We ran WC on In4Cu7Pd (space group P-3m1) (uniaxial strain ∥ [11-20]: -1%) and found that its density of states within about 0.4 eV of the Fermi energy is 0.230 states/eV per atom.
We ran r2SCAN on NiCo2RuSi8 (space group P4/mmm) (at p = 8 GPa) and found that its density of states within about 0.4 eV of the Fermi energy is 0.311 states/eV per atom.
When MgGePb2N4 (space group C2) is calculated with LDA, the density of states within about 0.4 eV of the Fermi energy is 0.215 states/eV per atom.
When CuLaSrO4 (space group Cmmm) is calculated with WC (remark: doubtful: the average over energy may be far from the value at the Fermi level itself, and can even change the other way), the density of states within about 0.4 eV of the Fermi energy is 0.265 states/eV per atom.
We ran rev-vdW-DF2 on PbSi3C2Ge2 (space group P3m1) and found that its density of states within about 0.4 eV of the Fermi energy is 0.254 states/eV per atom.
When Nb5Si3 (space group I4/mcm) (+3% equibiaxial strain in (001)) is calculated with WC, the density of states within about 0.4 eV of the Fermi energy is 0.462 states/eV per atom.
We ran PBE on Li5In3O4 (space group Pm) (at p = 4 GPa) and found that its density of states within about 0.4 eV of the Fermi energy is 0.090 states/eV per atom.
We ran LAK on perovskite VSrO3 (ferromagnetic order) and found that its density of states within about 0.4 eV of the Fermi energy is 0.311 states/eV per atom and its near-EF spin polarization is 97.01 %.
We ran PBEsol on BiAgZn2O4 (space group Pmc21) (+4.5% equibiaxial strain in (001)) and found that its density of states within about 0.4 eV of the Fermi energy is 0.332 states/eV per atom and its average of the two in-plane principal stresses (tension taken as positive) is 6.514 GPa.
When NbTiSi4 (space group Pmma) (-3% equibiaxial strain in (001)) is calculated with LAK, the density of states within about 0.4 eV of the Fermi energy is 0.316 states/eV per atom.
When Ta2SrLi2S7 (space group I4/mmm) is calculated with PBE (remark: doubtful: the average over energy may be far from the value at the Fermi level itself, and can even change the other way), the density of states within about 0.4 eV of the Fermi energy is 0.153 states/eV per atom.
When Mn3SnN (space group R-3m) is calculated with PW91, the density of states within about 0.4 eV of the Fermi energy is 0.696 states/eV per atom and the maximum spin magnetic moment on a single atom is 2.475 μ_B. As measured, Mn3SnN (Pm-3m) has an ordered moment of 2.5 μB (powder, for Mn, 250 K, neutron diffraction).
When Pb3HfNb2O9 (space group Cmmm) is calculated with PBEsol, the density of states within about 0.4 eV of the Fermi energy is 0.301 states/eV per atom.
When Nb2TaHf3C6 (space group P-3m1) (+2.4% equibiaxial strain in (11-20)) is calculated with r2SCAN, the density of states within about 0.4 eV of the Fermi energy is 0.288 states/eV per atom.
We ran PBEsol on Ni9PtFe2 (space group P4/mmm) and found that its density of states within about 0.4 eV of the Fermi energy is 1.071 states/eV per atom, its near-EF spin polarization is -50.88 % and its maximum spin magnetic moment on a single atom is 2.827 μ_B.
We ran PBE+D3(BJ) on NbW3S7Se (space group P3m1) and found that its density of states within about 0.4 eV of the Fermi energy is 0.197 states/eV per atom.
When TaW2MoS8 (space group Pmm2) is calculated with r2SCAN, the density of states within about 0.4 eV of the Fermi energy is 0.213 states/eV per atom.
When S (space group Pmma) is calculated with MS2, the density of states within about 0.4 eV of the Fermi energy is 0.409 states/eV per atom.
When ordered Hf0.25Ti0.75Si (space group P21/m) (uniaxial strain ∥ [100]: -0.75%) is calculated with r2SCAN, the density of states within about 0.4 eV of the Fermi energy is 0.351 states/eV per atom, the energy relative to the unstrained structure is 0.798 meV/atom and the uniaxial normal stress (compression negative) is -2.168 GPa.
When RuCa2O4 (space group Cmce) (uniaxial strain ∥ [010]: -0.75%) is calculated with PBEsol, the density of states within about 0.4 eV of the Fermi energy is 0.414 states/eV per atom, the near-EF spin polarization is -7.25 %, the maximum spin magnetic moment on a single atom is 0.805 μ_B, the energy relative to the unstrained structure is 0.278 meV/atom and the uniaxial normal stress (compression negative) is -0.863 GPa. When unstrained RuCa2O4 (S-Pbca (insulating)) is measured, the ordered moment is 1.3 μB (for Ru, neutron powder diffraction).
When Ni3GeSi2 (space group Pm) (uniaxial strain ∥ [001]: +2%) is calculated with LDA, the density of states within about 0.4 eV of the Fermi energy is 0.310 states/eV per atom.
When Sb5GaN4As2 (space group P31m) (keeping the In5GaN4As2 lattice) is calculated with BLYP, the density of states within about 0.4 eV of the Fermi energy is 0.443 states/eV per atom.
We ran PBEsol on Nb3WO8 (space group Cmmm) and found that its density of states within about 0.4 eV of the Fermi energy is 0.447 states/eV per atom.
We ran PBEsol on Hf6NbC4N3 (space group R3m) (+2% biaxial strain in the (11-20) plane, other dimensions held) and found that its density of states within about 0.4 eV of the Fermi energy is 0.227 states/eV per atom, its energy relative to the unstrained structure is 18.25 meV/atom and its average of the two in-plane principal stresses (tension taken as positive) is 11.88 GPa.
When Sb2WSe6 (space group Aea2) is calculated with PBEsol, the density of states within about 0.4 eV of the Fermi energy is 0.265 states/eV per atom.
When ScIn4SbAs5N (space group P3m1) is calculated with AM05, the density of states within about 0.4 eV of the Fermi energy is 0.174 states/eV per atom.
When NbMoW2S8 (space group P3m1) is calculated with PBE+D3(BJ) (remark: doubtful), the density of states within about 0.4 eV of the Fermi energy is 0.187 states/eV per atom.
We ran PBE on Ni2SSe (space group R-3m) and found that its density of states within about 0.4 eV of the Fermi energy is 0.752 states/eV per atom.
We ran r2SCAN on SnZnCu2Se4 (space group Amm2) and found that its density of states within about 0.4 eV of the Fermi energy is 0.188 states/eV per atom and its E − E(I-42m ordering) is 33.91 meV/atom.
We ran LDA on AgCuO4 (space group Imma) (-2% uniaxial strain along [010]) and found that its density of states within about 0.4 eV of the Fermi energy is 0.713 states/eV per atom and its maximum spin magnetic moment on a single atom is 0.000 μ_B.
When GeWO5 (space group Pmma) is calculated with LAK (remark: doubtful), the density of states within about 0.4 eV of the Fermi energy is 0.141 states/eV per atom.
When ordered Hf0.2Ti0.8Se2 (space group P-3m1) ((0001) in-plane biaxial strain of -3.6%, no out-of-plane cell relaxation) is calculated with PBE+D3(BJ), the density of states within about 0.4 eV of the Fermi energy is 0.322 states/eV per atom, the energy relative to the unstrained structure is 26.37 meV/atom and the average of the two in-plane principal stresses (tension taken as positive) is -5.725 GPa.